formula & space group & case & theory & remark & result & experiment \\
\hline
PbBrI & R3m & sheet, 1 layer & vdW-DF-cx & - & calculated band gap 2.8 eV & - \\
As$_2$Sb$_2$SeTe$_5$ & - & isolated sheet & revPBE & doubtful & ionization energy 4.6 eV & - \\
HfTiGa2As2 & C2 & (100) surface, 8.9 Å film & DFT-r2SCAN & - & surface energy 1.2 J/m2 & - \\
Ag$_6$InSn & Pmm2, No. 25 & $\mathrm{Ge_{In}}$ center, substituted fraction x = 1/4 & r2SCAN+rVV10 & - & density of states within about 0.4 eV of the Fermi level 0.278 states/eV per atom & - \\
Ga3PAs2 & P3m1 & (11-20) surface, 7.9 Å film & DFT (LDA) & - & electron affinity 4.2 eV & - \\
ordered Cd$_{0.5}$Zn$_{0.5}$O & P4/mmm, No. 123 & $\mathrm{Zn_{Cd}}$ (q = 0) center, 32-site supercell & DFT-PBEsol & - & mean outward shift of the defect site's first shell of neighbours -0.110 Å; largest shift of a host atom 0.116 Å & - \\
Y2O3 & R-3c & neutral H interstitial, 30-atom cell, O-rich & WC & doubtful: it includes the strain energy of another functional's geometry & defect formation energy 2.2 eV & - \\
BiSbS$_2$I$_2$ & Pmn2$_1$, No. 31 & - & GLLB-SC & - & hole mass (harmonic mean over directions) 0.623 m_e & - \\
Si$_6$GeC$_2$Sn$_3$ & Cm, No. 8 & - & SevenNet-0 (machine-learned potential) & doubtful: it relaxed to a cell whose proportions differ from the given one's by over 8% & shear modulus (Hill average) 24.63 GPa; Young's modulus (Hill average) 66.01 GPa; highest zone-centre vibration of the computed cell 685.0 cm⁻¹; Poisson's ratio (Hill average) 0.340; longitudinal speed of sound in a polycrystal 4.767 km/s; transverse speed of sound in a polycrystal 2.347 km/s & - \\
GeSiO4 & P-421m & neutral Si-on-Ge antisite, 24-atom cell, from the pure elements & vdW-DF-C09 & doubtful: it includes the strain energy of another functional's geometry & defect formation energy -3.5 eV & - \\
TiTaCo$_6$ & P4/mmm, No. 123 & $\mathrm{Ta_{Ti}}$ (q = 0) center, relative to the pure elements, supercell of 32 atoms & PET-OMat-S (machine-learned potential) & - & defect formation energy 0.1 eV & - \\
(11-20) ordered InP$_{0.5}$As$_{0.5}$ surface & R3m, No. 160 & thickness t = 10.6 Å & DFT-r2SCAN & - & ionization energy 5.2 eV & - \\
(11-20) CdGeN$_2$ surface & R3m, No. 160 & thickness t = 6.7 Å & DFT (LDA) & - & ionization energy 5.6 eV & - \\
Al3BP4 & P-43m & - & SevenNet-l3i5 (machine-learned potential) & - & volume 18 Å³/atom & - \\
ZrO2 & Pca21 & - & rigid-ion Morse (force field) & - & volume 11 Å³/atom & volume = 11.28 Å³/atom (diffraction) \\
Ba$_2$ZrPbO$_6$ & P4/mmm, No. 123 & - & DFT-r2SCAN & - & mean electron mass 0.22 m_e & - \\
CuAu-type NiPt & - & - & DFT-r2SCAN & - & density of states within about 0.4 eV of the Fermi level 1.010 states/eV per atom; spin polarisation near the Fermi level -58.32 %; largest spin moment on one atom 0.915 μB & Ni0.5Pt0.5 (alloy, Fm-3m): ordered moment = 0.28 μB (for Ni, magnetic diffuse neutron scattering) \\
(100) ordered RuP$_{0.5}$Sb$_{0.5}$ surface & Pmn2$_1$, No. 31 & thickness t = 7.9 Å & DFT-PBE & - & mean distance to the nearest neighbour 2.405 Å; distance between the film's outermost nuclei 7.096 Å; shortest distance between two atoms 2.240 Å & - \\
(10-10) CoNi$_2$Al$_3$ surface & P-3m1, No. 164 & thickness t = 10.5 Å & DFT-PBE & doubtful: it includes the strain energy of another functional's geometry & surface energy 2.1 J/m2 & - \\
L10 AuCu & - & - & DFT (LDA) & doubtful: it includes the strain energy of another functional's geometry & energy of formation 0.0 eV/atom & formation enthalpy = -18 kJ/mol (at 320 K, by liquid tin solution calorimetry) \\
Mn2SiGe & P21 & - & DFT-PBEsol & - & energy of formation -0.3 eV/atom & - \\
(11-20) PdAu surface & R-3m, No. 166 & thickness t = 9.9 Å & PET-OMAD-S (machine-learned potential) & - & surface energy 1.6 J/m2 & - \\
ScInZr$_2$N$_4$ & R3m, No. 160 & - & DFT-r2SCAN & - & density of states within about 0.4 eV of the Fermi level 0.189 states/eV per atom & - \\
ordered Sn$_{0.1}$Si$_{0.4}$Ge$_{0.5}$ & Cm, No. 8 & $\mathrm{Sn_{Si}}$ (q = 0) center (site 4 of 4), 30-site supercell & GLLB-SC & doubtful: the k-points may have missed a band edge, or a crossing of bands & calculated widest gap near the Fermi level 0.628 eV; calculated gap between filled and empty levels 0.628 eV & - \\
Ti & Fm-3m & (110) surface, 7.2 Å film & PW91 & - & density of states within about 0.2 eV of the Fermi level 1.627 states/eV per atom & - \\
FeNi4 & C2/m & (100) surface, 3.6 Å film & optB88-vdW & - & net moment 1.1 μB/atom & - \\
ordered In$_{0.25}$Ga$_{0.75}$N & P3m1, No. 156 & $\mathrm{H_{i}}$ (q = 0) center, relative to the pure elements, supercell of 32 atoms & SevenNet-0 (machine-learned potential) & - & defect formation energy 0.8 eV & - \\
ordered W$_{0.5}$Mo$_{0.5}$Si$_2$ & Cmmm, No. 65 & - & MACE-MPA-0 (machine-learned potential) & without LO-TO splitting & top optical phonon 394 cm-1 & - \\
SnSSe & P6$_3$mc, No. 186 & isolated sheet, 1L nanosheet & PBE+D3(BJ) & - & cleavage energy 0.3 J/m2 & - \\
GaSb & - & (110)-cut slab, ~9 Å thick & DFT-r2SCAN & - & electron affinity 4.0 eV & - \\
LaRu$_3$Si$_2$ & P6/mmm, No. 191 & $\mathrm{Ga_{Si}}$ center, 16.7% Ga substitution & DFT-PBE & - & density of states within about 0.4 eV of the Fermi level 0.844 states/eV per atom & - \\
(010) ordered Ta$_{0.5}$Nb$_{0.5}$C surface & R-3m, No. 166 & thickness t = 4.7 Å & DFT-PBEsol & - & density of states within about 0.2 eV of the Fermi level 0.592 states/eV per atom & - \\